{"compound": "monoclinic C4H12CuN2O4", "space_group": "P21/c", "system": "P = 0.5 GPa", "method": "r2SCAN+D3(BJ)", "remark": "doubtful: two programs disagree under rVV10", "electron effective mass m* [m_0]": 4.61}
{"compound": "monoclinic C24H16", "space_group": "P21", "system": "P = 8 GPa", "method": "non-SCC DFTB+LJ (tight binding)", "electron effective mass m* [m_0]": 5.10}
{"compound": "WO3", "space_group": "Pbcn", "system": "+1.2% uniaxial strain along [001]", "experimental value": "unstrained WO3 (P21/c): electron mass 0.9 m_e (298 K, approximate value)", "method": "PBEsol", "electron effective mass m* [m_0]": 0.35}
{"compound": "trigonal SnSiO4", "space_group": "P312", "system": "+3% biaxial strain parallel to (0001), zero out-of-plane strain", "method": "SCAN+rVV10", "electron effective mass m* [m_0]": 0.66}
{"compound": "MgZnMo2O8", "space_group": "P2", "method": "AM05", "remark": "doubtful: the differences between the cells may be largely numerical noise or rounding", "electron effective mass m* [m_0]": 1.28}
{"compound": "rhombohedral Ir4Sb4SeS3", "space_group": "R3", "method": "r2SCAN", "remark": "doubtful", "electron effective mass m* [m_0]": 0.98}
{"compound": "orthorhombic Ga2B2N3As", "space_group": "Imm2", "method": "rev-vdW-DF2", "electron effective mass m* [m_0]": 0.94}
{"compound": "rhombohedral Zn6BeS7", "space_group": "R3m", "method": "PBEsol", "electron effective mass m* [m_0]": 0.19}
{"compound": "monoclinic CuYSTe", "space_group": "P21/c", "system": "strained +2.25% in shear between [010] and [100]", "method": "PBEsol", "electron effective mass m* [m_0]": 0.32}
{"compound": "rhombohedral CdS", "space_group": "R3m", "system": "P = 4.5 GPa", "experimental value": "CdS (wurtzite, zincblende) at ambient pressure: electron mass 0.21 m_e (300 K)", "method": "HSE06", "electron effective mass m* [m_0]": 0.17}
{"compound": "orthorhombic Si2CN4", "space_group": "Aea2", "system": "uniaxially strained by -1% along [010]", "method": "r2SCAN+rVV10", "remark": "doubtful: the result may have an error that comes from the set-up or the analysis", "electron effective mass m* [m_0]": 1.03}
{"compound": "BeHg2Zn2Se5", "space_group": "R3m", "method": "MS0", "remark": "doubtful: the gap is so narrow that the bands may be inverted", "electron effective mass m* [m_0]": 0.05}
{"compound": "rhombohedral Bi2Te3", "space_group": "R-3m", "system": "uniaxially strained by +1.6% along [0001]", "experimental value": "unstrained Bi2Te3 (tetradymite, R-3m): electron mass 0.58 m_e (density-of-states)", "method": "HLE17", "electron effective mass m* [m_0]": 0.15}
{"compound": "orthorhombic Mg2SbPO6", "space_group": "Cmcm", "method": "r2SCAN", "electron effective mass m* [m_0]": 0.88}
{"compound": "Ga3Al3Sb2PAs3", "space_group": "Cm", "system": "+3% uniaxial strain along [100]", "method": "SCAN", "electron effective mass m* [m_0]": 0.22}
{"compound": "Na2InBiI6", "space_group": "R3", "system": "+1% biaxial strain in the (0001) plane, other dimensions held", "method": "GLLB-SC", "electron effective mass m* [m_0]": 0.88}
{"compound": "trigonal InBiF6", "space_group": "P-3", "method": "PBEsol", "electron effective mass m* [m_0]": 0.78}
{"compound": "tetragonal CrBaO4", "space_group": "I41/a", "method": "mTASK", "electron effective mass m* [m_0]": 3.76}
{"compound": "monoclinic Ta2BaO6", "space_group": "C2/m", "method": "PBEsol", "electron effective mass m* [m_0]": 1.05}
{"compound": "orthorhombic MgAg2SiS4", "space_group": "Pmn21", "system": "constrained to the Ag2CdSiS4 lattice", "method": "r2SCAN", "electron effective mass m* [m_0]": 0.25}
{"compound": "BN", "space_group": "Fmm2", "system": "+4.5% shear strain between [100] and [010]", "method": "LDA", "electron effective mass m* [m_0]": 0.45}
{"compound": "hexagonal PdCaO3", "space_group": "P63mc", "method": "TASK", "remark": "doubtful", "electron effective mass m* [m_0]": 4.54}
{"compound": "trigonal Cd2RaP2", "space_group": "P-3m1", "method": "TM", "electron effective mass m* [m_0]": 0.09}
{"compound": "wurtzite InP", "system": "strained +1.5% in shear between [0001] and [1-100]", "experimental value": "InP (P63mc): electron mass 0.078 m_e (nanostructure, along c, magneto-photoluminescence up to 29 T)", "method": "PBEsol", "electron effective mass m* [m_0]": 0.05}